DFT results

CsK2O8ScV2 (P-3m1) was studied in r2SCAN+rVV10, where its shear elastic modulus equals 39.4 GPa and its modulus of elasticity in tension equals 97.9 GPa.
Within r2SCAN meta-GGA, CCo3Sc (Cmcm) is found to have a shear elastic modulus of 63 GPa and a modulus of elasticity in tension of 168 GPa.
CoNiV (Imm2) (ISPIN = 1) was studied in r2SCAN meta-GGA, where its shear elastic modulus equals 68 GPa and its modulus of elasticity in tension equals 186 GPa.
BiTe2Tl (R-3m) (ISPIN = 1) was studied in r2SCAN+rVV10, where its shear elastic modulus equals 20 GPa and its modulus of elasticity in tension equals 51 GPa.
Within r2SCAN meta-GGA, CrF6Fe (R-3) is found to have a shear elastic modulus of 43 GPa and a modulus of elasticity in tension of 90 GPa.
Within r2SCAN meta-GGA, δ′-NNb (P6_3/mmc) is found to have a shear elastic modulus of 213 GPa and a modulus of elasticity in tension of 527 GPa. In experiments on NNb (hexagonal epsilon, P63/mmc), the Young's modulus is 510 GPa (ceramic, 300 K, ultrasonic measurements). In experiments on NNb (hexagonal epsilon-NNb, P63/mmc), the shear modulus is 200.5 GPa (ceramic, 300 K, ultrasonic interferometry).
Within r2SCAN meta-GGA, AlF6LiNa2 (Fm-3m) is found to have a shear elastic modulus of 41 GPa and a modulus of elasticity in tension of 102 GPa.
Within GGA-PBE, B2 FeRh is found to have a shear elastic modulus of 64 GPa and a modulus of elasticity in tension of 173 GPa. As measured, it has a Young's modulus of 170 GPa (measured Young's modulus).
Within r2SCAN meta-GGA, MgZr3 (Pm-3m) is found to have a shear elastic modulus of 42 GPa and a modulus of elasticity in tension of 107 GPa.
Within r2SCAN meta-GGA, Ir4Ni3Os2 (P4/mmm) is found to have a shear elastic modulus of 173 GPa and a modulus of elasticity in tension of 442 GPa.
Within r2SCAN meta-GGA, CaVMoO6 (Cm) is found to have a shear elastic modulus of 52 GPa and a modulus of elasticity in tension of 133 GPa.
Br6Ga2ILi (P2_1) was studied in r2SCAN+rVV10, where its shear elastic modulus equals 4.7 GPa and its modulus of elasticity in tension equals 12 GPa.